InTi$_2$B [P6$_3$/mmc]
functional: DFT (r2SCAN)
bulk modulus B: 111 GPa

NbUCsO$_6$ [P2$_1$/c]
functional: r2SCAN+rVV10
bulk modulus B: 39 GPa

TiNiSi [P-62m]
functional: DFT (r2SCAN)
bulk modulus B: 186 GPa

GaNiNd [P$\bar{6}$2m]
functional: DFT (PBE)
bulk modulus B: 81 GPa

Al$_3$Ni$_2$Sc [P4/mmm]
functional: DFT (r2SCAN)
bulk modulus B: 118 GPa

CrAlO$_3$ [R3c]
functional: DFT (PBE)
bulk modulus B: 220 GPa

Au$_2$GdSrSb$_2$ [P6$_3$/mmc]
functional: r2SCAN+rVV10
bulk modulus B: 68 GPa

Ni$_4$GeSi [P2$_1$/m], no spin
functional: DFT (r2SCAN)
bulk modulus B: 196 GPa

BiFeO3 [P63/mmc]
functional: r2SCAN+U
bulk modulus B: 159 GPa
observed: BiFeO3 (R3c): bulk modulus = 100 GPa (powder, synchrotron XRD in a diamond anvil cell at room temperature)

Ni$_2$KTe$_2$ [I4/mmm]
functional: DFT (r2SCAN)
bulk modulus B: 37 GPa

ZrBeC [P63/mmc]
functional: DFT (r2SCAN)
bulk modulus B: 214 GPa

MoNb$_2$Ge$_2$ [P4/mbm], no spin
functional: DFT (r2SCAN)
bulk modulus B: 198 GPa

BiGaRh$_2$ [P6$_3$/mmc]
functional: DFT (r2SCAN)
bulk modulus B: 148 GPa

ZnCo$_2$Sc [Fm$\bar{3}$m]
functional: DFT (r2SCAN)
bulk modulus B: 105 GPa

NbK$_2$SbO$_6$ [Fm$\bar{3}$m]
functional: DFT (PBE)
bulk modulus B: 160 GPa

HfLiCsSe$_2$S [Cmcm]
functional: DFT (r2SCAN)
bulk modulus B: 35 GPa